With SevenNet-l3i5 (machine-learned potential), we obtain for PtPdGeSi [Pm] a bulk modulus of 141 GPa. Calculations on ordered Mg0.5Zn0.5O [P3m1] with LDA+U (remark: doubtful) yield a hole mass (harmonic mean over directions) of 0.825 m_e. With PBEsol+DMFT, we obtain for Ag2 Mn1 Rh5 [I4/mmm] (remark: not the ground state) a largest lasting moment of a d shell in the paramagnet of 3.033 μB and a largest instantaneous moment of a d shell of 3.373 μB. Calculations on C1 Cl6 O1 Tl4 [R3m] with r2SCAN+rVV10 yield a hole mass (harmonic mean over directions) of 1.127 m_e. Calculations on B1 Cd1 H5 [C2/c] (-0.5% equibiaxial strain in (001)) with SOGGA yield a volume of 9.4 Å³/atom. Calculations on N-diniobium pentoxide (-1.2% equibiaxial strain in (001)) with PET-OMat-S (machine-learned potential) yield an energy relative to the unstrained cell of 4.977 meV/atom and a mean in-plane stress, positive in tension of -4.518 GPa. With PBEsol, we obtain for Ag2 Cu1 Ni1 O4 [P2/m] (+1% equibiaxial strain in (001)) (remark: doubtful) an energy relative to the unstrained cell of 1.346 meV/atom and a mean in-plane stress, positive in tension of 2.227 GPa. Calculations on Pb5CdSeTe5 [P3m1] (-0.8% biaxial strain in the (0001) plane) with PET-OMAD-S (machine-learned potential) yield a volume of 31.2 Å³/atom. Experimentally, unstrained O4 Sn2 Ti1 (P42/mbc) has a band gap of 1.5 eV (powder, surface photovoltage spectroscopy). With mBEEF, we obtain for O4 Sn2 Ti1 [P42/mbc] (uniaxial ε_[110] = +3%, ε⊥ = 0) a theoretical smallest direct gap of 1.397 eV. With HSE06@PBE, we obtain for ordered InTa0.5Nb0.5O4 [P2] (+2.4% equibiaxial strain in (010)) a theoretical band gap of 5.06 eV. With PET-OMat-S (machine-learned potential), we obtain for Cu2 In3 Ni6 Pd1 [P3m1] a volume of 13.7 Å³/atom. Calculations on AuCuS [Cmcm] with PBEsol yield a density of states within about 0.4 eV of the Fermi level of 0.082 states/eV per atom. With r²SCAN, we obtain for Ti2CoRuSi2 [R3m] a formation energy of -0.35 eV/atom. Calculations on I6 Pb1 Pd1 [R-3m] (+0.75% equibiaxial strain in (0001)) with PET-MAD-S 1.6 (machine-learned potential) yield a volume of 41.2 Å³/atom. With HISS, we obtain for Ir1 La1 Sn2 [Cmcm] (fixed LaIrGa2 cell) a density of states within about 0.2 eV of the Fermi level of 0.311 states/eV per atom. With r2SCAN+D3(BJ), we obtain for S1 Se1 Si1 [P21/c] (uniaxial strain ∥ [001]: +2%) (remark: doubtful: two programs disagree under rev-vdW-DF2) a hole mass (harmonic mean over directions) of 1.821 m_e.